compound  symmetry  system  theory  remark  result  experiment
costibite cobalt antimony sulfide  Pmn21, no. 31  -  GGA-PBE  -  electronic density of states near the Fermi level (within about 0.2 eV) 0.159 states/eV per atom  -
TiNbAlC  P-3m1, no. 164  neutral interstitial C, 32 atoms per supercell, pure elements as reference  GGA-PBE  -  defect formation energy 1.1 eV  -
MgZnSiGeO6  R3, no. 146  Sb dopant on a Mg site, 1 of 4 replaced  PET-OMat-S+D3(BJ) (machine-learned potential)  -  substitution energy 6.7 eV  -
magnesium indium sulfide  I41/amd, no. 141  Na dopant on a Mg site, 1 of 4 replaced  GGA-PBEsol  doubtful: the moment doesn't fit the electron count, so bands are partly filled on this k-mesh  total spin magnetic moment of the cell 0.720 μ_B; largest local magnetic moment (spin contribution) 0.084 μ_B  -
Bi2Te2S  -  freestanding sheet  HSEsol  -  calculated widest band gap in the vicinity of the Fermi level 1.411 eV; calculated HOMO-LUMO gap 1.411 eV  -
Cu2GaBSe4 (100) surface  I-4, no. 82  slab thickness = 10.7 Å  DFT-LDA  -  CBM depth below vacuum 5.3 eV  -
Cu2O  Pn-3m  (111) surface, 4.9 Å film  DFT-LDA  -  E_vac − E_VBM 5.1 eV  ionisation energy 5.78 eV ((111) face, 90 K, 6 eV laser photoemission)
ScBN2 (001) surface  C2/m, no. 12  slab thickness = 9.9 Å  BLYP  -  work function 4.1 eV  -
hcp cobalt (0001) surface  P63/mmc, no. 194  slab thickness = 10.1 Å  GGA-PBE  -  magnetization M 1.7 μ_B/atom  -
rubidium hexafluoroantimonate (11-20) surface  R-3, no. 148  slab thickness = 15.5 Å  DFT-LDA  -  calculated Eg^dir 4.947 eV  -
3R-tungsten disulfide  -  freestanding sheet, 5L  rVV10  doubtful  CBM depth below vacuum 4.1 eV  -
ordered GaTe0.5Se0.5  P-6m2, no. 187  As dopant on a Te site, 1 of 8 replaced  PBE+D3(BJ)  -  unit-cell edge length a 3.929 Å; cell parameter along the c axis 16.12 Å; mean distance between the dopant and its 3 nearest neighbours 2.440 Å; ΔV_atom/V_atom -2.207 %  -
Ni3Sn-type ZrNi3  -  neutral Zr on the Ni site, supercell of 24 atoms, under nickel-rich conditions  r²SCAN+rVV10  doubtful: it includes the strain energy of another functional's geometry  defect formation energy 3.8 eV  -
ScInAl2N4  R3m, no. 160  C dopant on a N site (next to 3 Al and 3 In), 1 of 16 replaced  r2SCAN meta-GGA  doubtful: the moment doesn't fit the electron count, so bands are partly filled on this k-mesh  calculated widest band gap in the vicinity of the Fermi level 1.340 eV; calculated HOMO-LUMO gap 0.000 eV  -
ordered Sc0.8In0.2N (100) surface  C2/m, no. 12  slab thickness = 18.4 Å  GGA-PBE  doubtful: it includes the strain energy of another functional's geometry  γ_surf 3.3 J/m²  -
Pt4Ni3  Cm, no. 8  -  GGA-PBEsol  -  unit-cell edge length a 11.40 Å; b-axis length 2.691 Å; cell parameter along the c axis 6.487 Å; ∠(a, c) of the conventional cell 110.9 deg  -